SevenNet-0 (machine-learned potential) run on hexagonal MoP, at 4.5 GPa finished: cell volume per atom = 14 Å³ per atom; vs expt.: MoP (P-6m2) at ambient pressure: volume 14.35 Å³/atom (diffraction)